Computed values

We ran GGA-PBEsol on BaRhRuSn2 (P4/nmm) and found that its V/N is 22.7 Å3/atom.
When hexagonal ordered Hf0.5Ti0.5As0.5Sb0.5 (#186) is calculated with HSE06 hybrid DFT, the near-Fermi-level density of states (DOS, window half-width ≈ 0.4 eV) is 0.429 states/eV per atom.
We ran r2SCAN meta-GGA on SrCd3Al2 (P6/mmm) (on the lattice of SrAg3Al2) and found that its bulk modulus K is 89 GPa.
When tetragonal Li3BiTe4 (#139) is calculated with GGA-PBEsol, the V/N is 26.2 Å3/atom.
When monoclinic In2TiF6 (#12) is calculated with WC, the hole conductivity effective mass (directional harmonic mean) is 0.711 m_0.
We ran HSE06 hybrid DFT on trigonal HfNiCuAl (#164) and found that its V/N is 14.8 Å3/atom.
We ran GGA-PBEsol on monoclinic Pt3Cu4Sn (#12) and found that its min. optical phonon freq. at Γ (imag. as negative) is 68.24 cm⁻¹.
We ran r2SCAN meta-GGA on tetragonal Co4Pt5Cu (#123) ((001) in-plane biaxial strain of +3%, no out-of-plane cell relaxation) and found that its net spin moment is 1.03 μB/atom.
We ran BEEF-vdW on NaLiTiTeO6 (R3) and found that its formation enthalpy is -2.02 eV per atom.
We ran rev-vdW-DF2 on In3AlN3Sb (P3m1) and found that its near-Fermi-level density of states (DOS, window half-width ≈ 0.2 eV) is 0.238 states/eV per atom.
We ran OFR2 on CaIrInSn (Cmc21) (at 2 GPa) and found that its V/N is 21.4 Å3/atom.
We ran r2SCAN+D3(BJ) on Pb4H6Cl10Si4 (P-1) (-3.6% uniaxial strain along [100], other dimensions held) (remark: doubtful) and found that its average electron effective mass is 1.02 m_0.
We ran MN12-SX on orthorhombic ScBiO4 (#65) ((010) biaxial strain, ε = -0.5%) and found that its theoretical smallest direct gap is 2.272 eV and its median optical transition energy is 8.697 eV.
We ran PET-OMAD-S (machine-learned potential) on triclinic MgIn7La4Pt2Li2 (#1) ((001) biaxial strain, ε = -0.5%) and found that its V/N is 23.1 Å3/atom.
We ran SevenNet-0 (machine-learned potential) on tetragonal LaCoPdSb2 (#129) and found that its VRH shear modulus G is 24.97 GPa, its Hill-averaged Young's modulus is 69.41 GPa, its second-order elastic constant C11 is 144.6 GPa, its second-order elastic constant C12 is 70.33 GPa, its second-order elastic constant C13 is 95.65 GPa and its second-order elastic constant C33 is 136.5 GPa.
When Ca2LuPd7P3 (I-4m2) is calculated with r2SCAN meta-GGA, the V/N is 17.4 Å3/atom.
When NaHTe (P4/nmm) is calculated with r2SCAN+D4, the V/N is 25.9 Å3/atom.
When tetragonal Ni2CuSn (#123) is calculated with PET-OMat-S (machine-learned potential), the second-order elastic constant C44 is 75.10 GPa, the Poisson's ratio from the Hill-averaged bulk and shear moduli is 0.328, the polycrystalline longitudinal sound velocity is 4.885 km/s, the S-wave velocity of the polycrystalline material is 2.469 km/s and the Debye temperature from elastic constants is 347.6 K.
We ran r2SCAN meta-GGA on orthorhombic CuCo3Ni2 (#38) and found that its V/N is 10.8 Å3/atom.
When monoclinic RhCo6 (#12) is calculated with r2SCAN-L, the net spin moment is 1.57 μB/atom.
We ran GGA-PBEsol on orthorhombic Ba2Bi2O7 (#74) and found that its near-Fermi-level density of states (DOS, window half-width ≈ 0.4 eV) is 0.251 states/eV per atom.
We ran B3PW91 on monoclinic LaAlTiO5 (#15) ((001) biaxial strain, ε = +3%) and found that its theoretical smallest direct gap is 5.603 eV.
We ran r2SCAN meta-GGA on orthorhombic RhPb2 (#70) and found that its density is 12.68 g cm⁻³, its ⟨dNN⟩ is 2.837 Å, its lattice parameter a is 5.614 Å, its unit-cell parameter b is 10.52 Å, its lattice parameter c is 18.36 Å and its average nearest-neighbor distance at the 4-coordinate Pb site is 2.916 Å.
When monoclinic SnSe (#11) (-1% strain applied along the [100] axis) is calculated with vdW-DF-C09, the average electron effective mass is 0.21 m_0.
We ran HSE06 hybrid DFT on rhombohedral Sr2IrNi (#160) and found that its near-Fermi-level density of states (DOS, window half-width ≈ 0.2 eV) is 0.550 states/eV per atom and its ⟨vF⟩ is 5.453 10⁵ m/s.
We ran GGA-PBEsol on rhombohedral Y5Ti3N8 (#166) and found that its V/N is 12.2 Å3/atom.
When tetragonal C2HgN2 (#122) is calculated with r2SCAN+D3(BJ), the average electron effective mass is 1.24 m_0.
When orthorhombic C4H5NO3 (#19) (under 4 GPa pressure) is calculated with r2SCAN+D3(BJ), the V/N is 7.6 Å3/atom. As measured, C4H5NO3 (P212121) at ambient pressure has a volume of 9.41 Å³/atom (133 K, diffraction).
We ran r2SCAN meta-GGA on trigonal Ge3Pb4C5 (#156) and found that its V/N is 17.9 Å3/atom.
We ran GGA-PBEsol on rhombohedral MnIn2SnO6 (#146) ((10-10) biaxial strain, ε = -1.5%) and found that its near-Fermi-level density of states (DOS, window half-width ≈ 0.2 eV) is 0.204 states/eV per atom, its spin polarization near the Fermi level is 92.35 %, its maximum site-projected spin moment is 4.339 μ_B, its E_strain is 3.789 meV per atom and its average in-plane normal stress (+ tensile, − compressive) is -3.148 GPa.
We ran rev-vdW-DF2 on trigonal ordered ZrSnS2.5Se1.5 (#156) and found that its theoretical smallest direct gap is 1.169 eV.
When orthorhombic CO2 (#64) (under 1 GPa pressure) is calculated with r2SCAN+rVV10 (remark: doubtful), the volume change is -6.622 %.